r2SCAN run on Ni8GeSi7 in Pm, +3% uniaxial strain along [100] (remark: doubtful) finished: energy difference ΔE with respect to the unstrained lattice = 5.225 meV atom⁻¹
LDA run on Ga2S3 in Imm2 finished: static εr = 10; vs observed: Ga2S3 (γ, F-43m): static permittivity = 7.5 (298 K, infrared reflectivity)
r2SCAN run on Ga5PAs3Sb in R3m finished: lowest zone-center optical phonon frequency (negative if imaginary) = 40.99 cm-1
PBEsol run on TaSb2BiO10 in Amm2 finished: average volume per atom = 17 Å3/atom
PBEsol run on ordered Hf0.5Zr0.5NbO4 in Pm, -0.75% axial strain in the [001] direction finished: d_max from Nb to its first coordination shell = 2.185 Å, mean transverse normal strain = 0.262 %
LDA run on CeTe3, isolated sheet, in-plane strain: +2%, biaxial finished: work function = 5.0 eV
r2SCAN run on InAg2 in Cm, -2.4% biaxial strain parallel to (001) finished: d_max from In to its first coordination shell = 3.092 Å, out-of-plane strain normal to (001) = 3.079 %
GLLB-SC run on Ga5InN6 in Cm, +1% axial strain in the [001] direction finished: electron band mass = 0.16 m₀
PBE run on NiAs-type PtSn in P63/mmc, -2% uniaxial strain along [11-20] finished: Fermi-level density of states = 0.389 states/eV per atom, average Fermi velocity = 9.527 10⁵ m/s, energy difference ΔE with respect to the unstrained lattice = 0.852 meV atom⁻¹, axial stress under uniaxial loading (tensile positive) = -0.927 GPa
PBE run on MoHfTi2C4 in P2/m, +1.2% axial strain in the [001] direction finished: d_max from Mo to its first coordination shell = 2.214 Å, mean transverse normal strain = -0.251 %
PBE run on InNi4Tm7Ge12 in P4/m finished: ΔEf = -0.7 eV atom⁻¹
TPSS run on AlBiLa2O6 in P-6m2 (remark: doubtful: it includes the strain energy of another functional's geometry) finished: ΔEf = -2.7 eV atom⁻¹
PBEsol run on MoZr2TaB8 in Pmmm finished: ΔEf = -0.8 eV atom⁻¹
MACE-MPA-0 (machine-learned potential) run on SnAuAg2 in F-43m finished: average volume per atom = 20 Å3/atom
Stillinger-Weber (force field) run on HgCd2SeTe2 in Imm2 finished: average volume per atom = 32 Å3/atom
MACE-MPA-0 (machine-learned potential) run on InGaSeTe in Cm, -1% biaxial strain in the (100) plane finished: average volume per atom = 26 Å3/atom
GW (G0W0@PBE) run on TiCaO3 in R3m finished: calculated direct band gap = 4.720 eV; vs observed: TiCaO3 (orthorhombic perovskite, Pnma): smallest direct gap = 3.5 eV (Gamma-Gamma, approximate)
PBE run on PbSiC2 in I-42d, fixed SnSiC2 cell finished: calculated direct band gap = 1.596 eV
PBE run on PdSi in F-43m finished: average volume per atom = 20 Å3/atom; vs observed: PdSi (Pnma): volume = 14.65 Å³/atom (diffraction)
PBEsol run on InBPAs in Ima2 finished: energy relative to the Pm ordering = -0.631 meV atom⁻¹
LAK run on BiPb2ScO6 in Amm2 (remark: doubtful: it includes the strain energy of another functional's geometry) finished: ΔEf = -1.9 eV atom⁻¹
PBE+D4 run on In2SeS in P-6m2 finished: electron band mass = 0.10 m₀
revTPSS run on Cd2MgO3 in P3m1 (remark: doubtful: the gap is so narrow that the bands may be inverted) finished: electron band mass = 0.08 m₀
Stillinger-Weber (force field) run on ordered ZnS0.5Te0.5 in P-4m2 finished: elastic constant C44 = 37.83 GPa, νH = 0.331, speed of sound (longitudinal, polycrystalline) = 5.194 km s⁻¹, transverse acoustic velocity vT in polycrystalline form = 2.609 km s⁻¹, Debye temperature (elastic) = 301.1 K
optB86b-vdW run on Zr2MgN3Br in P4/mmm finished: average DOS within approximately ±0.2 eV of the Fermi level = 0.178 states/eV per atom
r2SCAN+rVV10 run on NbOI2 in C2 finished: average volume per atom = 27 Å3/atom
PBEsol run on Cd2CaSb2 in P-3m1 finished: mass per unit volume = 6.047 g/cm^3, mean distance to the closest neighbouring atom = 2.931 Å, a-axis length = 4.638 Å, unit cell dimension c = 7.496 Å, mean bond length between the Cd site and its 4 nearest neighbours = 2.887 Å; vs observed: a = 4.649, c = 7.597 Å (diffraction)
PET-MAD-S 1.6 (machine-learned potential) run on L21 Zn2CuAu (remark: without LO-TO splitting) finished: highest optical phonon frequency at Γ = 166 cm-1
PBEsol run on Ag2In3 in C2/m finished: mean bond length between the Ag site and its 6 nearest neighbours = 2.905 Å
r2SCAN run on SnK2Br6 in P4/mnc finished: harmonic average of the effective mass of holes over crystal directions = 1.257 m₀
LDA run on SnInTe2 in P4/mmm finished: lowest zone-center optical phonon frequency (negative if imaginary) = 34.87 cm-1
r2SCAN run on PtTe2 in P-3m1, -1.5% biaxial strain parallel to (10-10) finished: average volume per atom = 26 Å3/atom; vs observed: unstrained PtTe2 (P-3m1): volume = 24.43 Å³/atom (diffraction)